Compound & Space group & measured & Method & Result \\
\hline
L21 YbPd₂Sn & - & volume = 17.60 Å³/atom (diffraction) & r²SCAN & volume per atom 18.9 Å3/atom \\
indium tin nitride (In₂₀Sn₃N₂₄) & P31m & - & r²SCAN & density ρ 6.68 g cm⁻³; decomposition energy ΔEd (compound minus competing phases) 64 meV per atom; atomisation energy per atom 3.70 eV/atom \\